With DFT-r2SCAN, we obtain for wurtz-kesterite Cu2ZnSiS4 (-1.2% isotropic strain within the (100) plane) a longest Cu bond length in the first coordination shell of 2.322 Å and a lattice strain perpendicular to the (100) planes of 1.093 %. Calculations on trigonal Mg2Y2LuIn (P-3m1, #164) (+1.5% biaxial (0001) strain at constant perpendicular cell length) with DFT-r2SCAN yield a DOS near E_F (about ±0.2 eV) of 0.731 states/eV per atom, a strain energy E_s of 5.261 meV/atom and an average in-plane stress (tensile positive) of 2.036 GPa. Calculations on KMg4As3 (R-3m) with DFT-PBEsol yield a bulk modulus K of 37 GPa. With DFT-HSE06, we obtain for orthorhombic MgSiPAs (I2_12_12_1, #24) a computed VBM–CBM gap of 1.89 eV. With r2SCAN+rVV10, we obtain for trigonal ordered Zr0.5Hf0.5S1.5Te0.5 (P3m1, #156) (+1% isotropic strain within the (0001) plane) a lattice strain perpendicular to the (0001) planes of -0.659 %. With DFT-HSE06, we obtain for monoclinic Zn3Si2GeP6 (C2, #5) an average volume per atom of 19.4 Å3/atom. With DFT-r2SCAN, we obtain for monoclinic ordered Sc0.75In0.25N (C2/m, #12) a unit cell dimension a of 10.62 Å, a unit-cell parameter b of 3.218 Å, a c of 5.557 Å, a mass per unit volume of 5.427 g/cm3, a mean distance to the closest neighbouring atom of 2.234 Å and an angle β between the conventional lattice vectors a and c of 99.77 °. Calculations on monoclinic RbAuTeSe2 (C2/c, #15) with PET-OMat-S (machine-learned potential) yield a heat of formation of -0.48 eV/atom. Calculations on monoclinic BiIn3Se6 (Pm, #6) with HSE06+D3(BJ) yield a computed VBM–CBM gap of 0.76 eV. With DFT-PBEsol, we obtain for monoclinic RbKNa4H6 (C2/m, #12) a G_Hill of 12.61 GPa, a Young's modulus (Voigt–Reuss–Hill average) of 30.62 GPa, a maximum phonon frequency at Γ (simulation cell) of 916.7 cm⁻¹, an E_mix (ref. KNa2H3 and RbNa2H3, both Immm) of 1.272 meV/atom, a VRH Poisson's ratio of 0.214 and a v_L (polycrystal) of 4.439 km/s. With r2SCAN+D4, we obtain for orthorhombic RbBeCl3 (Cmc2_1, #36) an average volume per atom of 26.1 Å3/atom. Calculations on monoclinic Ga2Te3 (Cc, #9) with DFT-r2SCAN yield a maximum phonon frequency at Γ (simulation cell) of 232.6 cm⁻¹. Calculations on rhombohedral LaAlO3 (R-3c, #167) (-4.5% isotropic strain within the (0001) plane) with DFT-PBEsol yield a softest optical mode frequency at q = 0 (negative if unstable) of -121.3 cm⁻¹, a mean electronic dielectric constant ε_∞ of 4.870, a polarization-averaged long-wavelength refractive index of 2.207 and a n_e − n_o of -0.001. In the lab, unstrained LaAlO3 (R-3c) shows a refractive index of 2 (single crystal, at 611 nm). In the lab, unstrained LaAlO3 (perovskite, R-3c) shows an electronic permittivity of 4.51 (single crystal, FTIR reflectivity with factorized TO-LO fit). Calculations on rhombohedral ordered Ga0.2Al0.8As0.2Sb0.8 (R3m, #160) (+3% isotropic strain within the (0001) plane) with HISS yield a computed direct gap E_g,dir of 0.441 eV, a strain energy E_s of 20.51 meV/atom and an average in-plane stress (tensile positive) of 3.753 GPa. With DFT-PBEsol, we obtain for hexagonal YVN2 (P6_3/mmc, #194) a G_Hill of 152.7 GPa, a Young's modulus (Voigt–Reuss–Hill average) of 377.0 GPa, a single-crystal elastic constant C11 of 406.3 GPa, a single-crystal elastic constant C12 of 134.9 GPa, a single-crystal elastic constant C13 of 128.6 GPa and a single-crystal elastic constant C33 of 545.9 GPa. With DFT-r2SCAN, we obtain for tetragonal ordered Zr0.5Ti0.5C (P4/mmm, #123) a basal-plane resistivity due to electron-phonon scattering at 300 K of 26.10 μΩ·cm, a phonon contribution to the c-axis resistivity at 300 K of 25.34 μΩ·cm, an electron-phonon mass enhancement parameter λ of 0.289 and an electronic mean free path at T = 300 K of 12.14 nm. Calculations on orthorhombic WGe5C6 (C222, #21) with DFT-r2SCAN yield a longest Ge bond length in the first coordination shell of 2.014 Å. Calculations on tetragonal AgSc2AsSe2 (I-4m2, #119) (+3% strain applied along the [100] axis) with DFT-HSE06 yield an average volume per atom of 28.1 Å3/atom. With HSE12+SOC, we obtain for HfSnSe2Te2 (C2/m) (+1% biaxial strain in the (100) plane) a computed VBM–CBM gap of 0.00 eV. With SCAN, we obtain for Ag2SrCdCl6 (R3) a computed VBM–CBM gap of 2.68 eV. With DFT-r2SCAN, we obtain for hexagonal AgAlO2 (P6_3/mmc, #194) (ε = +2.25% along [1-100], all other strain components zero) a mean distance to the closest neighbouring atom of 1.969 Å, a shortest bond length from Al to its first coordination sphere of 1.921 Å and a longest Al bond length in the first coordination shell of 1.949 Å. Calculations on monoclinic InNbO4 (C2/m, #12) with DFT-r2SCAN yield a heat of formation of -2.47 eV/atom. Calculations on rhombohedral LiGeAs (R-3m, #166) (fixed LiSnAs cell) with rVV10 (remark: without LO-TO splitting) yield an ω_max(Γ) of 273 cm⁻¹. With SG4, we obtain for trigonal Ba2MgAu (P3m1, #156) (remark: doubtful) an average electron speed at the Fermi level of 2.381 10⁵ m/s. Calculations on rhombohedral La2AsBi (R-3m, #166) with optB86b-vdW yield a heat of formation of -1.32 eV/atom. With vdW-DF2, we obtain for BaGeF (R-3m) a DOS near E_F (about ±0.2 eV) of 0.111 states/eV per atom. With DFT-r2SCAN, we obtain for orthorhombic Cu2ZnSiS2Se2 (Fmm2, #42) (-3% biaxial (001) strain at constant perpendicular cell length) an average in-plane stress (tensile positive) of -6.067 GPa. With MACE-MPA-0 (machine-learned potential), we obtain for tetragonal LaZr2N3 (I4/mmm, #139) (remark: without LO-TO splitting) an ω_max(Γ) of 478 cm⁻¹. With DFT-HSE06, we obtain for orthorhombic YAgSe2 (Pmm2, #25) (remark: doubtful: it includes the strain energy of another functional's geometry) a heat of formation of -1.34 eV/atom. Calculations on HP-Bi2O3 (-1.6% isotropic strain within the (0001) plane) with r2SCAN+D4 yield a computed direct gap E_g,dir of 2.100 eV. When unstrained Bi2O3 (β, tetragonal, P-421c) is measured, the band gap is 2.58 eV. Calculations on Pb3SiO8 (Cmmm) (on the lattice of Sn3SiO8) with r2SCANh yield a computed VBM–CBM gap of 1.44 eV. Calculations on Pt2Ag (I4/mmm) with DFT-r2SCAN yield an average volume per atom of 15.9 Å3/atom.